compound  space group  system  theory  result  measured
YScInN$_{3}$  Imm2, #44  -  DFT (PBEsol)  lattice constant a 3.310 Å; b-axis length 4.694 Å; cell length c 9.824 Å; density ρ 6.325 g/cm³; avg. NN distance r$_{NN}$ 2.286 Å  -
Pd$_{3}$Ag$_{3}$Sn$_{2}$  Pmm2, #25  -  DFT (PBE)  lattice constant a 4.736 Å; b-axis length 5.927 Å; cell length c 5.054 Å; density ρ 10.30 g/cm³; avg. NN distance r$_{NN}$ 2.850 Å; shortest Ag–neighbor distance in the first coordination shell 2.836 Å  -
stishovite (SiO$_{2}$)  P4$_{2}$/mnm, #136  +4.5% uniaxial strain along [110]  DFT (PBEsol)  lattice constant a 4.298 Å; cell length c 2.653 Å; density ρ 4.074 g/cm³; avg. NN distance r$_{NN}$ 1.763 Å; shortest Si–neighbor distance in the first coordination shell 1.752 Å; longest Si–X distance (X = first-shell neighbor) 1.919 Å  unstrained SiO2 (stishovite, P42/mnm): a = 4.18, c = 2.67 Å (298 K), density 4.29 g/cm³ (from X-ray cell)
MgCd$_{2}$Zn$_{2}$Te$_{5}$  Imm2, #44  -2% biaxial strain in the (001) plane  DFT (PBEsol)  lattice constant a 4.358 Å; b-axis length 4.364 Å; cell length c 32.53 Å; density ρ 5.463 g/cm³; avg. NN distance r$_{NN}$ 2.691 Å; shortest Mg–neighbor distance in the first coordination shell 2.758 Å  -
Fe$_{2}$Co$_{2}$BC  Pm, #6  -3% uniaxial strain along [100]  DFT (PBEsol)  lattice constant a 4.225 Å; b-axis length 2.868 Å; cell length c 4.545 Å; density ρ 7.609 g/cm³; avg. NN distance r$_{NN}$ 1.887 Å; shortest C–neighbor distance in the first coordination shell 1.863 Å  -
alpha-LiGaO2  R-3m  -1% uniaxial strain along [0001]  DFT (PBEsol)  lattice constant a 2.919 Å; cell length c 14.29 Å; density ρ 5.134 g/cm³; avg. NN distance r$_{NN}$ 2.034 Å; shortest Ga–neighbor distance in the first coordination shell 2.003 Å; longest Ga–X distance (X = first-shell neighbor) 2.003 Å  unstrained LiGaO2 (R-3m): a = 2.911, c = 14.466 Å (powder); unstrained LiGaO2 (orthorhombic, point group mm2, Pna21): density 4.187 g/cm³ (single crystal)
NbW$_{2}$MoSe$_{8}$  P-6m2, #187  -  PBE+D3(BJ)  lattice constant a 3.314 Å; cell length c 25.38 Å; density ρ 8.174 g/cm³; avg. NN distance r$_{NN}$ 2.548 Å; shortest Se–neighbor distance in the first coordination shell 2.535 Å; longest Se–X distance (X = first-shell neighbor) 2.574 Å  -
Ni2GeSi  Pmm2  +2% uniaxial strain along [100]  DFT (PBE)  lattice constant a 3.269 Å; b-axis length 3.202 Å; cell length c 4.801 Å; density ρ 7.206 g/cm³; avg. NN distance r$_{NN}$ 2.367 Å; shortest Si–neighbor distance in the first coordination shell 2.336 Å  -
W2O3S3  Cmm2  at 4 GPa  DFT (r2SCAN)  lattice constant a 7.252 Å; b-axis length 9.131 Å; cell length c 4.798 Å; density ρ 5.351 g/cm³; avg. NN distance r$_{NN}$ 1.976 Å  -
W$_{2}$MoO$_{9}$  Cmmm, #65  at 10 GPa  DFT (PBE)  lattice constant a 7.315 Å; b-axis length 12.63 Å; cell length c 3.774 Å; density ρ 5.784 g/cm³; avg. NN distance r$_{NN}$ 1.887 Å; shortest W–neighbor distance in the first coordination shell 1.887 Å  -
VRuO$_{4}$  Cmmm, #65  -1.2% uniaxial strain along [001]  DFT (PBE)  lattice constant a 6.601 Å; b-axis length 6.700 Å; cell length c 2.765 Å; density ρ 5.866 g/cm³; avg. NN distance r$_{NN}$ 1.921 Å; shortest V–neighbor distance in the first coordination shell 1.907 Å  -
MgCd2ZnS4  P3m1  -  DFT (PBEsol)  lattice constant a 3.999 Å; cell length c 13.16 Å; density ρ 4.032 g/cm³; avg. NN distance r$_{NN}$ 2.420 Å; shortest Mg–neighbor distance in the first coordination shell 2.439 Å; longest Mg–X distance (X = first-shell neighbor) 2.442 Å  -
chalcopyrite CuAlTe$_{2}$  -  -  DFT (PBE)  lattice constant a 6.091 Å; cell length c 12.11 Å; density ρ 5.113 g/cm³; avg. NN distance r$_{NN}$ 2.617 Å; shortest Al–neighbor distance in the first coordination shell 2.663 Å; longest Al–X distance (X = first-shell neighbor) 2.663 Å  a = 5.976, c = 11.8 Å (chalcopyrite, 298 K), density 5.47 g/cm³ (chalcopyrite, 298 K)
CdSiNSb  P3m1, #156  at 1 GPa  DFT (r2SCAN)  lattice constant a 3.863 Å; cell length c 6.481 Å; density ρ 5.478 g/cm³; avg. NN distance r$_{NN}$ 2.069 Å; shortest Sb–neighbor distance in the first coordination shell 2.568 Å; longest Sb–X distance (X = first-shell neighbor) 2.865 Å  -
orthorhombic InS  -  started as Pnnm  DFT (PBEsol)  lattice constant a 4.370 Å; b-axis length 10.66 Å; cell length c 3.941 Å; density ρ 5.316 g/cm³; avg. NN distance r$_{NN}$ 2.514 Å; minimum nearest-neighbour distance for In 2.514 Å  a = 4.451, b = 10.65, c = 3.946 Å (orthorhombic, single crystal, 275 K, single-crystal X-ray diffraction, on the paper's own axes), density 5.2 g/cm³ (orthorhombic, 298 K)
BaNiOSe  Cmcm  -0.5% uniaxial strain along [100]  DFT (PBE)  lattice constant a 4.084 Å; b-axis length 12.87 Å; cell length c 6.231 Å; density ρ 5.900 g/cm³; avg. NN distance r$_{NN}$ 2.283 Å; shortest Se–neighbor distance in the first coordination shell 2.346 Å  -
Sr2HfSnO6  P4/mmm  at 5 GPa  DFT (r2SCAN)  lattice constant a 4.057 Å; cell length c 8.068 Å; density ρ 7.106 g/cm³; avg. NN distance r$_{NN}$ 2.185 Å; mean distance between the strontium site and the 12 closest atoms 2.864 Å  -
Na$_{2}$PdC$_{2}$  P-3m1, #164  -  DFT (PBEsol)  lattice constant a 4.459 Å; cell length c 5.211 Å; density ρ 3.265 g/cm³; avg. NN distance r$_{NN}$ 1.952 Å  a = 4.464 Å (powder diffraction)
GaB$_{5}$N$_{4}$P$_{2}$  Amm2, #38  -  PBE+D3(BJ)  lattice constant a 6.724 Å; b-axis length 2.826 Å; cell length c 15.15 Å; density ρ 2.789 g/cm³; avg. NN distance r$_{NN}$ 1.561 Å  -
Ga$_{4}$Te$_{2}$SeS  -  2D slab, +2% uniaxial strain along a shortest lattice vector  DFT (PBEsol)  lattice constant a 3.941 Å; b-axis length 6.609 Å; avg. NN distance r$_{NN}$ 2.461 Å; distance between the outermost atomic planes 5.144 Å; shortest Te–neighbor distance in the first coordination shell 2.636 Å; longest Te–X distance (X = first-shell neighbor) 2.663 Å  -
Si$_{2}$CGe  Pmn2$_{1}$, #31  -  DFT (PBEsol)  lattice constant a 3.379 Å; b-axis length 7.147 Å; cell length c 4.864 Å; density ρ 3.981 g/cm³; avg. NN distance r$_{NN}$ 2.015 Å  -
ordered Sr$_{0.5}$Ca$_{0.5}$O  R-3m, #166  at 6 GPa  DFT (PBE)  lattice constant a 3.476 Å; cell length c 17.09 Å; density ρ 4.448 g/cm³; avg. NN distance r$_{NN}$ 2.437 Å; shortest Sr–neighbor distance in the first coordination shell 2.511 Å; longest Sr–X distance (X = first-shell neighbor) 2.511 Å  -
Sr2HfRuO6  I4/m  +2% biaxial strain in the (001) plane  DFT (PBEsol)  lattice constant a 5.735 Å; cell length c 7.974 Å; density ρ 6.974 g/cm³; avg. NN distance r$_{NN}$ 2.123 Å; shortest Hf–neighbor distance in the first coordination shell 2.035 Å; longest Hf–X distance (X = first-shell neighbor) 2.087 Å  -
Hf$_{2}$WTiO$_{8}$  C2/m, #12  -  DFT (PBE)  lattice constant a 9.639 Å; b-axis length 6.233 Å; cell length c 4.800 Å; density ρ 8.254 g/cm³; avg. NN distance r$_{NN}$ 2.019 Å; β angle of the conventional unit cell 90.82 degrees  -
ZrTi$_{2}$N$_{3}$  C2/m, #12  -  DFT (r2SCAN)  lattice constant a 13.51 Å; b-axis length 3.090 Å; cell length c 6.180 Å; density ρ 6.061 g/cm³; avg. NN distance r$_{NN}$ 2.132 Å; β angle of the conventional unit cell 103.4 degrees  -
In2GaAlSe6  R3  -0.5% uniaxial strain along [11-20]  DFT (PBE)  lattice constant a 6.753 Å; cell length c 18.37 Å; density ρ 5.514 g/cm³; avg. NN distance r$_{NN}$ 2.607 Å; shortest In–neighbor distance in the first coordination shell 2.696 Å; longest In–X distance (X = first-shell neighbor) 2.933 Å  -
Hf$_{2}$CoGeSi$_{3}$  Cmcm, #63  -  DFT (PBE)  lattice constant a 3.717 Å; b-axis length 32.21 Å; cell length c 3.702 Å  -
ordered W$_{0.5}$Mo$_{0.5}$Ni  Pmm2, #25  +1.6% biaxial strain in the (100) plane  DFT (PBEsol)  lattice constant a 2.588 Å; b-axis length 4.312 Å; cell length c 4.689 Å; density ρ 12.61 g/cm³; avg. NN distance r$_{NN}$ 2.588 Å; shortest W–neighbor distance in the first coordination shell 2.588 Å  -
InGa$_{5}$N$_{6}$  Cm, #8  +4.5% biaxial strain in the (001) plane  DFT (PBEsol)  lattice constant a 12.49 Å; b-axis length 3.379 Å; cell length c 7.468 Å; density ρ 6.001 g/cm³; avg. NN distance r$_{NN}$ 1.983 Å; shortest N–neighbor distance in the first coordination shell 1.962 Å  -
In$_{2}$NAs  Pmn2$_{1}$, #31  -  DFT (PBE)  lattice constant a 3.870 Å; b-axis length 7.054 Å; cell length c 6.365 Å; density ρ 6.088 g/cm³; avg. NN distance r$_{NN}$ 2.309 Å; shortest In–neighbor distance in the first coordination shell 2.189 Å  -
MnCuInAl  P4mm, #99  -  DFT (PBE)  lattice constant a 2.976 Å; cell length c 6.895 Å; density ρ 7.077 g/cm³; avg. NN distance r$_{NN}$ 2.652 Å  -
Ag5InSn2  Pmm2  at 4 GPa  DFT (PBE)  lattice constant a 4.832 Å; b-axis length 6.210 Å; cell length c 5.206 Å; density ρ 9.479 g/cm³; avg. NN distance r$_{NN}$ 2.955 Å; shortest In–neighbor distance in the first coordination shell 2.944 Å  -